Calculated properties

Task: estimate the GGA-PBEsol result for orthorhombic perovskite strontium plumbate.
Answer: volume 14.7 Å³ per atom
In the lab, it shows a volume of 14.54 Å³/atom (diffraction).

Q: What does r²SCAN give for TiMo2Si2C5 (space group R3m) (+2% equibiaxial strain in (0001))?
A: The volume is 12.1 Å³ per atom.